Simulation summary

[r2SCAN+U fit to orders] Mn2O3 in Cc, transition: Curie: Curie-Weiss temperature from energy mapping = 241 K, spin-wave bandwidth from exchange constants fitted to magnetic orderings = 68 meV, magnon stiffness by total-energy mapping analysis = 56 meV Å²; vs measured: Mn2O3 (phase not stated): Curie-Weiss temperature = -188 K
[r2SCAN+rVV10] Na2AuBi in Cmcm: calculated electronic band gap = 0.52 eV
[r2SCAN+rVV10] CsCrCl3 in C2221: largest local moment = 3.43 μB, spontaneous magnetization = 0.00 T, energy change from FM to the most stable non-FM ordering = -19.4 meV per magnetic atom; vs measured: CsCrCl3 (phase not stated): ordered moment = 3.2 μB (for Cr, neutron diffraction)
[r2SCAN meta-GGA] tetragonal GdPd2Ge2 in I4/mmm, no. 139: crystallographic density D_x = 9.31 g cm⁻³, ΔE vs. competing phases = -40 meV per atom, cohesion energy = 4.82 eV/atom, electronic DOS g(E_F) = 0.48 per eV per atom
[r2SCAN meta-GGA] V2CAs in P63/mmc: crystallographic density D_x = 6.66 g cm⁻³, ΔE vs. competing phases = 12 meV per atom, cohesion energy = 5.58 eV/atom, electronic DOS g(E_F) = 0.59 per eV per atom; vs measured: density = 6.63 g/cm³ (theoretical density from lattice parameters)
[DFT (PBE)] monoclinic CuBe2AlS4 in Pc, no. 7: crystallographic density D_x = 2.98 g cm⁻³, ΔE vs. competing phases = 21 meV per atom, cohesion energy = 4.25 eV/atom
[r2SCAN meta-GGA] Na2Tl4(CO3)3 in Cm: calculated electronic band gap = 3.42 eV
[r2SCAN meta-GGA] orthorhombic ZnCrVO4 in Imma, no. 74: V/N = 10.3 Å³ per atom
[DFT (PBE)] HfV2H4 in I41/a: crystallographic density D_x = 8.21 g cm⁻³, ΔE vs. competing phases = 3 meV per atom, cohesion energy = 4.05 eV/atom, electronic DOS g(E_F) = 0.51 per eV per atom
[r2SCAN+D4] gamma-aluminium oxide hydroxide in Cmc2_1, no. 36: V/N = 7.9 Å³ per atom; vs measured: volume = 8.16 Å³/atom (diffraction)
[r2SCAN meta-GGA] tetragonal Mn2RhSn in I-4m2, no. 119: largest local moment = 3.88 μB, spontaneous magnetization = 0.00 T, magnitude of the spin polarisation P at the Fermi energy = 0.0 %, energy change from FM to the most stable non-FM ordering = -136 meV per magnetic atom; vs measured: ordered moment = 3.47 μB (inverse tetragonal Heusler, for Mn, 1.8 K, powder neutron diffraction), saturation moment per atom = 0.4925 μB (inverse tetragonal Heusler, 1.8 K, SQUID magnetometry)
[r2SCAN+rVV10] orthorhombic Cs2CuO2 in Ibam, no. 72: total magnetic moment per atom = 0.00 μB per atom
[DD-r2SCANH with spin-orbit coupling] trigonal La2NiH6 in P3m1, no. 156: E_g^dir − E_g (DD-r2SCANH) = 0.19 eV
[DFT (PBE)] cubic Tm3AuO in Pm-3m, no. 221: ΔH_f = -1.48 eV/atom
[r2SCAN meta-GGA] rhombohedral YCoNi2 in R-3m, no. 166: crystallographic density D_x = 7.67 g cm⁻³, ΔE vs. competing phases = 55 meV per atom, cohesion energy = 4.77 eV/atom, electronic DOS g(E_F) = 0.85 per eV per atom
[r2SCAN+rVV10] Ca3Ag2Zn2P4 in P-3m1: calculated electronic band gap = 0.00 eV
[r2SCAN meta-GGA] Ti2VFe3C in I41/amd: crystallographic density D_x = 6.30 g cm⁻³, cohesion energy = 5.43 eV/atom, electronic DOS g(E_F) = 0.657 per eV per atom
[DFT (PBE)] orthorhombic SrZrMoO6 in P2_12_12, no. 18: ΔH_f = -2.79 eV/atom
[r2SCAN meta-GGA] cubic LiTaIr2 in Fm-3m, no. 225, temperature: 300, doping: 20: Fermi surface complexity factor at 300 K for an electron concentration of 10²⁰ cm⁻³ = 13.6, complexity factor (p-type, 10²⁰ carriers/cm³, 300 K) = 8.6
[r2SCAN+rVV10] CuAu-ordered GaSb0.5As0.5: calculated electronic band gap = 0.30 eV; vs measured: GaSb0.5As0.5 (alloy, F-43m): band gap = 0.81 eV
[HSEsol] monoclinic TlYP2Se6 in P2_1, no. 4: calculated electronic band gap = 2.09 eV
[r2SCAN+U+rVV10] monoclinic Sr3Mn2O5(OH)2 in C2, no. 5: ΔH_f = -2.39 eV/atom
[r2SCAN meta-GGA] rhombohedral NiBe9 in R3m, no. 160, spin polarization neglected: crystallographic density D_x = 2.84 g cm⁻³, cohesion energy = 3.93 eV/atom, electronic DOS g(E_F) = 0.15 per eV per atom
[r2SCAN meta-GGA] tetragonal Ag2ZnO2 in P4_12_12, no. 92: crystallographic density D_x = 7.36 g cm⁻³, ΔE vs. competing phases = 12 meV per atom, cohesion energy = 3.31 eV/atom